Computed values

Task: estimate the DFT (r2SCAN) result for tetragonal NaHgSbTe4 (I-4).
Answer: density 5.013 g/cm³, mean distance to the nearest neighbour 2.805 Å, lattice constant a 7.196 Å, lattice constant c 10.95 Å and mean distance from the Te site to its 3 nearest neighbours 2.893 Å

Task: estimate the DFT-PBEsol result for hexagonal HfSe (P63/mmc).
Answer: density 11.46 g/cm³, mean distance to the nearest neighbour 2.703 Å, lattice constant a 3.411 Å, lattice constant c 7.405 Å and mean distance from the Hf site to its 6 nearest neighbours 2.703 Å

Q: What does DFT (r2SCAN) give for hexagonal Si3Sb4 (P63/m)?
A: The density is 4.189 g/cm³, the mean distance to the nearest neighbour is 2.622 Å, the lattice constant a is 10.99 Å, the lattice constant c is 4.331 Å and the mean distance from the Sb site to its 3 nearest neighbours is 2.637 Å.

Q: What does DFT-PBEsol give for orthorhombic TiCu (Pmma)?
A: The density is 6.769 g/cm³, the mean distance to the nearest neighbour is 2.609 Å, the lattice constant a is 4.388 Å, the lattice constant b is 2.641 Å, the lattice constant c is 4.717 Å and the mean distance from the Cu site to its 12 nearest neighbours is 2.675 Å.
Measurements on TiCu (amorphous) find a density of 6.25 g/cm³.

Task: estimate the DFT (r2SCAN) result for LaPdGa2Si (Imm2).
Answer: density 7.223 g/cm³, mean distance to the nearest neighbour 2.646 Å, lattice constant a 4.225 Å, lattice constant b 4.240 Å, lattice constant c 10.60 Å and mean distance from the Ga site to its first shell of neighbours 2.548 Å

Q: What does DFT (r2SCAN) give for tetragonal La3ZnN3 (P4/mmm)?
A: The density is 6.847 g/cm³, the mean distance to the nearest neighbour is 2.279 Å, the lattice constant a is 3.778 Å, the lattice constant c is 8.903 Å and the mean distance from the Zn site to its 2 nearest neighbours is 1.942 Å.

Q: What does hybrid DFT (HSE06) give for monoclinic K2Pd2PtTe4 (C2/m)?
A: The density is 5.824 g/cm³, the mean distance to the nearest neighbour is 2.874 Å, the lattice constant a is 6.931 Å, the lattice constant b is 14.07 Å, the lattice constant c is 6.536 Å and the β of the conventional cell is 116.9 °.

Task: estimate the DFT-PBEsol result for rhombohedral ordered HgS0.25Se0.75 (R-3m).
Answer: density 10.05 g/cm³, mean distance to the nearest neighbour 2.795 Å, lattice constant a 3.968 Å, lattice constant c 38.96 Å and mean distance from the Hg site to its 6 nearest neighbours 2.808 Å

Q: What does r2SCAN+D3(BJ) give for trigonal TiPtSe3Te (P3m1)?
A: The density is 7.323 g/cm³, the mean distance to the nearest neighbour is 2.576 Å, the lattice constant a is 3.727 Å, the lattice constant c is 11.45 Å and the mean distance from the Ti site to its 6 nearest neighbours is 2.592 Å.

Task: estimate the DFT (r2SCAN) result for A15 Nb3Ge (Pm-3n) (-1.5% uniaxial strain along [001]).
Answer: density 8.595 g/cm³, mean distance to the nearest neighbour 2.614 Å, shortest distance from Nb to its first shell of neighbours 2.530 Å, longest distance from Nb to its first shell of neighbours 3.170 Å and mean transverse strain 0.530 %
Experiment gives unstrained Nb3Ge (β-W type, Pm-3n) a density of 8.47 g/cm³ (X-ray density).

Task: estimate the DFT (r2SCAN) result for tetragonal Ta2Rh (I4/mcm).
Answer: density 15.16 g/cm³, mean distance to the nearest neighbour 2.661 Å, lattice constant a 6.275 Å, lattice constant c 5.174 Å and mean distance from the Rh site to its 10 nearest neighbours 2.675 Å

Task: estimate the DFT (r2SCAN) result for orthorhombic In4GaBSb6 (C222).
Answer: density 5.695 g/cm³, mean distance to the nearest neighbour 2.616 Å, lattice constant a 6.239 Å, lattice constant b 19.01 Å, lattice constant c 6.247 Å and mean distance from the Sb site to its first shell of neighbours 2.657 Å

Task: estimate the DFT (r2SCAN) result for cubic KZnSb (F-43m).
Answer: density 4.495 g/cm³, mean distance to the nearest neighbour 3.005 Å, lattice constant a 6.940 Å and mean distance from the K site to its 4 nearest neighbours 3.005 Å

Task: estimate the DFT (r2SCAN) result for TlSe-type In0.5Ga0.5Se.
Answer: density 5.449 g/cm³, mean distance to the nearest neighbour 2.616 Å, lattice constant a 8.121 Å, lattice constant c 6.331 Å and mean distance from the Se site to its 2 nearest neighbours 2.433 Å
When it is measured, a = 8.051, c = 6.317 Å (X-ray diffraction).

Task: estimate the DFT (r2SCAN) result for tetragonal AgAlSnTe4 (I-4).
Answer: density 5.335 g/cm³, mean distance to the nearest neighbour 2.686 Å, lattice constant a 6.328 Å, lattice constant c 11.88 Å and mean distance from the Te site to its 3 nearest neighbours 2.744 Å

Q: What does DFT (r2SCAN) give for rhombohedral BaAuNiGa (R3m)?
A: The density is 8.088 g/cm³, the mean distance to the nearest neighbour is 2.709 Å, the lattice constant a is 4.411 Å, the lattice constant c is 16.91 Å and the mean distance from the Au site to its 6 nearest neighbours is 2.594 Å.

Q: What does DFT (r2SCAN) give for trigonal BaLaCu2As2 (P-3m1)?
A: The density is 6.593 g/cm³, the mean distance to the nearest neighbour is 2.723 Å, the lattice constant a is 4.225 Å, the lattice constant c is 9.012 Å and the mean distance from the Cu site to its 3 nearest neighbours is 2.442 Å.

Task: estimate the DFT-PBEsol result for tetragonal RhPtAl2 (P4/mmm).
Answer: density 10.66 g/cm³, mean distance to the nearest neighbour 2.627 Å, lattice constant a 4.040 Å, lattice constant c 3.359 Å and mean distance from the Pt site to its 8 nearest neighbours 2.627 Å

Q: What does DFT (r2SCAN) give for tetragonal Tl4H3F (I4/mmm)?
A: The density is 8.722 g/cm³, the mean distance to the nearest neighbour is 2.704 Å, the lattice constant a is 5.408 Å, the lattice constant c is 10.93 Å and the mean distance from the Tl site to its 6 nearest neighbours is 2.713 Å.

Task: estimate the hybrid DFT (HSE06) result for triclinic ordered In0.5GaAl0.5O3 (P1).
Answer: density 6.059 g/cm³, mean distance to the nearest neighbour 1.920 Å, lattice constant a 5.843 Å, lattice constant b 5.936 Å, lattice constant c 5.964 Å and mean distance from In to its 6 nearest neighbours 2.150 Å

Task: estimate the hybrid DFT (HSE06) result for Ba3CaBe2N4 (Amm2).
Answer: density 4.592 g/cm³, mean distance to the nearest neighbour 1.966 Å, lattice constant a 5.608 Å, lattice constant b 5.679 Å, lattice constant c 11.95 Å and mean distance from Ba to its 5 nearest neighbours 2.810 Å

Task: estimate the hybrid DFT (HSE06) result for tetragonal Rb2SrMgBi2 (P-4m2).
Answer: density 4.645 g/cm³, mean distance to the nearest neighbour 3.438 Å, lattice constant a 5.324 Å, lattice constant c 8.840 Å and mean distance from the Rb site to its 13 nearest neighbours 4.191 Å

Task: estimate the DFT (r2SCAN) result for rhombohedral BaRhZn2 (R3m).
Answer: density 6.524 g/cm³, mean distance to the nearest neighbour 2.708 Å, lattice constant a 4.393 Å and mean distance from the Zn site to its 6 nearest neighbours 2.589 Å

Q: What does DFT (r2SCAN) give for Ti3InC2 MAX phase?
A: The density is 5.843 g/cm³, the mean distance to the nearest neighbour is 2.260 Å, the lattice constant a is 3.118 Å, the lattice constant c is 19.07 Å and the mean distance from the In site to its 12 nearest neighbours is 3.074 Å.

Q: What does DFT (r2SCAN) give for Sr2Ga3Al4Si (P-4m2)?
A: The density is 4.098 g/cm³, the mean distance to the nearest neighbour is 2.748 Å, the lattice constant a is 4.450 Å, the lattice constant c is 10.65 Å and the mean distance from the Ga site to its first shell of neighbours is 2.621 Å.

Task: estimate the DFT (r2SCAN) result for orthorhombic Ta2TiW5 (Pmm2).
Answer: density 16.56 g/cm³, mean distance to the nearest neighbour 2.611 Å, lattice constant a 5.111 Å, lattice constant b 5.123 Å, lattice constant c 5.089 Å and mean distance from the Ti site to its 14 nearest neighbours 2.969 Å

Task: estimate the hybrid DFT (HSE06) result for RbMgBiBr6 (P312).
Answer: density 3.824 g/cm³, mean distance to the nearest neighbour 2.803 Å, lattice constant a 7.217 Å, lattice constant c 7.683 Å and mean distance from the Rb site to its 6 nearest neighbours 3.500 Å

Task: estimate the DFT (r2SCAN) result for hexagonal BaNi (P63/mmc).
Answer: density 6.004 g/cm³, mean distance to the nearest neighbour 2.777 Å, lattice constant a 5.161 Å, lattice constant c 4.700 Å and mean distance from the Ni site to its 2 nearest neighbours 2.350 Å

Q: What does DFT-PBEsol give for trigonal YTiAu2Ge2 (P3m1)?
A: The density is 10.13 g/cm³, the mean distance to the nearest neighbour is 2.656 Å, the lattice constant a is 4.335 Å, the lattice constant c is 6.808 Å and the mean distance from the Ti site to its 14 nearest neighbours is 3.017 Å.

Q: What does DFT (r2SCAN) give for hexagonal YZrCu2Ge2 (P-6m2)?
A: The density is 7.027 g/cm³, the mean distance to the nearest neighbour is 2.558 Å, the lattice constant a is 4.091 Å, the lattice constant c is 7.378 Å and the mean distance from the Ge site to its 3 nearest neighbours is 2.395 Å.

Task: estimate the DFT (r2SCAN) result for ilmenite-type SnTiO3.
Answer: density 4.428 g/cm³, mean distance to the nearest neighbour 1.959 Å, lattice constant a 5.075 Å, lattice constant c 21.64 Å and mean distance from the Sn site to its 6 nearest neighbours 2.795 Å
When it is measured, a = 5.075 Å (powder X-ray diffraction).

Q: What does DFT (r2SCAN) give for orthorhombic ordered In0.5Al0.5P0.5As0.5 (Pmc21)?
A: The density is 4.256 g/cm³, the mean distance to the nearest neighbour is 2.454 Å, the lattice constant a is 4.058 Å, the lattice constant b is 7.078 Å, the lattice constant c is 6.730 Å and the mean distance from the As site to its 4 nearest neighbours is 2.531 Å.